First-principles data

compound & space group & case & experimental value & theory & remark & result \\
\hline
InAlBi2 & F-43m & - & - & TPSS & - & calculated band gap 0.00 eV \\
GeO6SnZn2 & No. 146 & +0.75% (0001) biaxial strain & - & GGA-PBE & - & mean electron effective mass 0.19 electron masses \\
AuCu3-type Sn3Y & - & - & - & CHGNet 0.3.0 (machine-learned potential) & without LO-TO splitting & highest zone-center phonon frequency 59 cm⁻¹ \\
scandium aluminum nitride ScAlN2 & No. 31 & Pm chemical order, 50% hetero-pairs & - & HSE06 hybrid DFT & - & calculated band gap 3.64 eV \\
intermetallic Fe5Co3 & No. 229 & -0.8% (001) biaxial strain & - & SevenNet-l3i5 (machine-learned potential) & - & energy relative to the unstrained cell 0.068 meV/atom; mean in-plane stress, positive in tension -0.056 GPa \\
SrBiCuO3 & Cmcm & - & - & SevenNet-l3i5 (machine-learned potential) & - & lowest optical phonon at the zone centre (negative if imaginary) -235.1 cm⁻¹ \\
lead cadmium chloride PbCdCl4 & No. 10 & - & - & rev-vdW-DF2 & - & volume 27.7 Å³ per atom \\
scandium gallium phosphide Sc2GaP3 & No. 187 & - & - & r2SCAN meta-GGA & - & formation energy -0.96 eV per atom \\
Cl2K5PS4 & No. 38 & - & - & LAK & - & volume 30.2 Å³ per atom \\
intermetallic CoAuSn8 & No. 21 & -2% strain applied along the [100] axis & - & GGA-PBEsol & - & lattice constant a 6.280 Å; lattice constant b 11.40 Å; lattice constant c 6.420 Å; density 8.715 g/cm³; mean distance to the nearest neighbour 2.679 Å; shortest distance from Sn to its first shell of neighbours 2.645 Å \\
TiNb & R-3m & - & - & GGA-PBEsol & doubtful: it includes the strain energy of another functional's geometry & formation energy 0.19 eV per atom \\
potassium gold arsenide K2AuAs & No. 63 & -1% (001) biaxial strain & - & PET-MAD-S 1.6 (machine-learned potential) & - & volume 29.2 Å³ per atom \\
scandium indium nitride ScInN2 & No. 8 & - & - & r2SCAN meta-GGA & doubtful: it includes the strain energy of another functional's geometry & formation energy -1.05 eV per atom \\
intermetallic RuNi2Cd & No. 225 & - & - & RPBE & - & volume 14.4 Å³ per atom \\
manganese sulfide MnS & No. 166 & -0.8% strain applied along the [0001] axis & - & GGA-PBE & - & mean transverse strain 0.229 % \\
Pb3SSe2SnTe & No. 69 & - & - & PET-OMat-S (machine-learned potential) & - & highest zone-centre vibration of the computed cell 159.1 cm⁻¹; energy relative to the Pmmm order 3.454 meV/atom \\
tantalum vanadium carbide Ta4VC5 & No. 166 & - & - & WC & - & calculated band gap 0.00 eV \\
CaNb5VO16 & Amm2 & - & - & PBE+U & - & lattice constant a 3.841 Å; lattice constant b 10.57 Å; lattice constant c 14.69 Å \\
GeSi2N4 & P21/m & +2% biaxial strain in the (001) plane, other dimensions held & - & HSE06@PBE & - & calculated band gap 4.99 eV \\
Al5As2PSb2 & No. 8 & - & - & GGA-PBE & - & hole mass (harmonic mean over directions) 0.327 m_e \\
In2Bi & P6/mmm & - & - & r2SCAN meta-GGA & doubtful & density of states within about 0.2 eV of the Fermi level 0.392 states/eV per atom \\
AuSbSeTe & No. 160 & - & - & GGA-PBE & doubtful: it includes the strain energy of another functional's geometry & formation energy -0.05 eV per atom \\
Cu2GeSe4Zn & No. 82 & -4.5% (100) biaxial strain & unstrained Cu2GeSe4Zn (I-42m): volume = 21.73 Å³/atom (diffraction) & DFT-LDA & - & volume 19.9 Å³ per atom \\
delta-AuSn & - & uniaxially strained by +2% along [1-100], zero transverse strain & - & PW91 & - & density of states within about 0.2 eV of the Fermi level 0.338 states/eV per atom; mean Fermi velocity 11.18 10⁵ m/s \\
BePbSSe & No. 160 & - & - & GGA-PBEsol & - & volume 24.2 Å³ per atom \\
molybdenum chromium silicide Mo3Cr3Si2 & No. 155 & -1.5% strain applied along the [0001] axis & - & r2SCAN meta-GGA & - & volume 12.9 Å³ per atom \\
hafnium zirconium oxide Hf3ZrO8 & No. 25 & -0.8% (001) biaxial strain & - & GGA-PBE & - & longest distance from Zr to its first shell of neighbours 2.069 Å; strain normal to the (001) plane 0.351 % \\
half-Heusler BiDyPt & - & +1% (001) biaxial strain & - & GGA-PBE & doubtful: the cells may be in different spin or electronic states, so their differences needn't come from the stated change & strain normal to the (001) plane -0.886 % \\
GeSi & No. 156 & +1% (10-10) biaxial strain & - & GGA-PBEsol & doubtful: the gap is so narrow that the bands may be inverted & hole mass (harmonic mean over directions) 0.110 m_e \\
intermetallic Ni2RuCuAl2 & No. 115 & - & - & GGA-PBEsol & - & density of states within about 0.2 eV of the Fermi level 0.841 states/eV per atom \\
magnesium sulfide MgS & No. 216 & - & MgS (Fm-3m): volume = 17.61 Å³/atom (diffraction) & GGA-PBEsol & - & volume 22.5 Å³ per atom \\
SSbScTe2 & No. 160 & - & - & PBE+D3(BJ) & doubtful & static dielectric constant 46.0 \\